Simulation summary

C$_{12}$H$_6$F$_2$N$_2$O$_2$ [P$\bar{1}$, no. 2] by r²SCAN+rVV10 => cell volume per atom 10.1 Å3/atom [lab value: volume = 10.90 Å³/atom (293 K, diffraction)]